Simulation summary

crystal; space group; case; functional; remark; result; experimental value
GeSb2SeTe3; Pm, no. 6; -; rev-vdW-DF2; -; ΔE_f -0.14 eV atom⁻¹; -
RbSnTe2S; P-1; -; LAK; -; calculated minimum direct band gap 1.409 eV; -
GeSb4STe6; P-3m1; Hg substituting for Sb (next to 6 Te), 1 in 16; r2SCAN+rVV10; -; "lattice constant a 4.195 angstrom; c lattice constant 23.70 angstrom; mean dopant-site bond length (CN = 6) 3.084 angstrom; change in average atomic volume -1.135 %"; -
Cd3HgSSe3; Amm2; -; LAK; doubtful: it includes the strain energy of another functional's geometry; formation energy referenced to the Amm2 phases of Cd4SSe3 and Hg4SSe3 7.535 meV atom⁻¹; -
SrZnBiF; P4/nmm; Ge substituting for Bi, 1 in 8; r2SCAN; -; "lattice constant a 4.315 angstrom; c lattice constant 9.613 angstrom; mean dopant-site bond length (CN = 4) 2.543 angstrom; change in average atomic volume -1.740 %"; -
Hf2TiCr2N5; R-3m, no. 166; neutral chromium on the titanium site, 40-atom supercell; r2SCAN; -; "density of electronic states g(E) within roughly 0.4 eV on either side of the Fermi level 0.300 states/eV per atom; near-E_F spin polarization -1.41 %; maximum atom-resolved spin moment 2.545 μB"; -
FeHf6Se2; P31m, no. 157; neutral selenium vacancy defect, 27-atom supercell; PBEsol+DMFT; -; "largest persistent d-electron local moment in the paramagnet 0.253 μB; instantaneous d-shell moment (maximum over sites) 1.748 μB"; -
Cs2LiIrBr6; P-3m1; -; r2SCAN; -; ΔE_f -1.49 eV atom⁻¹; -
NbV2Mo; P4/mmm; -; optB88-vdW; -; "density of electronic states g(E) within roughly 0.2 eV on either side of the Fermi level 1.290 states/eV per atom; ⟨v_F⟩ 3.953 10⁵ m/s"; -
Pd2PtCo3; -; (100)-cut slab, ~11 Å thick, indexed on the ordered crystal's axes, outermost Pd replaced by Ni; PBEsol; -; magnetic moment 1.15 Bohr magnetons per atom; -
PuRuB4; Cmmm; -; r2SCAN; not the ground state; atomic volume 10.3 Å^3/atom; -
Au4SrBa; P6/mmm, no. 191; -; PET-OMat-S (machine-learned potential); -; "elastic stiffness c44 17.27 GPa; Poisson's ratio (Hill) 0.362; v_L (polycrystal) 2.522 km s⁻¹; transverse acoustic velocity v_T in polycrystalline form 1.174 km s⁻¹; θ_D^el 129.9 K"; -
GaCr2C MAX phase; -; substitutional molybdenum on the gallium site, 1 out of 8; PBEsol; -; "density of electronic states g(E) within roughly 0.4 eV on either side of the Fermi level 0.879 states/eV per atom; near-E_F spin polarization 0.52 %; net spin magnetic moment per cell 0.177 μB; maximum atom-resolved spin moment 0.465 μB"; -
Ga10Zn2In3P15; P1, no. 1; large pair separation; r2SCAN; doubtful; E(pair) − E(isolated defects) 0.026 eV; -
SbTeCl; P3m1, no. 156; 2D sheet, 1L; HISS+SOC; -; "calculated minimum direct band gap 2.354 eV; hole conductivity effective mass (directional harmonic mean) 1.012 m₀"; -
Al5NiPt2CuCo; Amm2, no. 38; -; SevenNet-0 (machine-learned potential); doubtful: it relaxed to a cell whose proportions differ from the given one's by over 8%; atomic volume 13.6 Å^3/atom; -
PdSeS; P3m1, no. 156; 2D sheet, 5 monolayers; LDA; -; calculated bandgap energy 0.00 eV; bulk PdSeS (alloy, Pbca): band gap 0.65 eV
Ni7Ti6; R-3m, no. 166; neutral nickel vacancy defect (6-fold site), supercell of 52 atoms, under titanium-rich conditions; r2SCAN; -; E_f 1.74 eV; -
hexagonal BiK3; P63/mmc, no. 194; substitutional arsenic on the bismuth site, 1 out of 6; r2SCAN; -; "lattice constant a 6.116 angstrom; c lattice constant 10.85 angstrom; mean dopant-site bond length (CN = 11) 3.723 angstrom; change in average atomic volume -2.875 %"; -
In3Pt2; P-3m1, no. 164; substitutional zirconium on the indium site (6-fold site), 1 out of 18; OFR2; doubtful: it includes the strain energy of another functional's geometry; substitution energy E_sub -0.68 eV; -
Ta2S3; -; (110)-cut slab, thickness of about 11 Å, with substitution of the outermost Ta by Mo; v2-sregTM; -; electron work function 3.66 eV; -
CuPt2W; P4/mmm, no. 123; (110) facet, 3.9 Å thick layer; PBEsol; -; surface energy σ 2.57 J/m²; -
palmierite-type Ba3Nb2O8; R-3m; Ge substituting for Nb, 1 in 4; AM05; doubtful: it includes the strain energy of another functional's geometry; substitution energy E_sub 5.60 eV; -
Au2AgIn2Sn; P-4m2; Ni substituting for Au, 1 in 8; PBEsol; -; substitution energy E_sub 0.25 eV; -
SiTeI; C2/m, no. 12; -; DD-r2SCANH; -; "calculated largest energy gap near the Fermi level 2.233 eV; calculated ε(lowest unoccupied) − ε(highest occupied) 2.233 eV"; -
Cu7Ir; Fm-3m, no. 225; neutral iridium vacancy defect, supercell of 32 atoms, under copper-rich conditions; r2SCAN+SOC; doubtful: it includes the strain energy of another functional's geometry; E_f 1.88 eV; -
rock-salt InP; -; substitutional tungsten on the indium site, 1 out of 16; PBEsol; -; substitution energy E_sub 0.29 eV; -
Ni2CoNaO6; C2/m, no. 12; substitutional nitrogen on the oxygen site (site 1 of 2), 1 out of 30; r2SCAN; -; "net spin magnetic moment per cell 1 μB; maximum atom-resolved spin moment 0.493 μB"; -
Ga6AsSb5; R3; Si substituting for Ga (site 4 of 4), 1 in 12; PBEsol; -; substitution energy E_sub 1.14 eV; -
SnInMg6; P4/mmm, no. 123; -; PBEsol; doubtful; density of electronic states g(E) within roughly 0.4 eV on either side of the Fermi level 0.432 states/eV per atom; -
NiPdK2H6; P-3m1, no. 164; -; PET-OMat-S (machine-learned potential); -; atomic volume 14.0 Å^3/atom; -
Ta2Ti4C5; C2/m, no. 12; -; v2-sregTM; -; density of electronic states g(E) within roughly 0.4 eV on either side of the Fermi level 0.324 states/eV per atom; -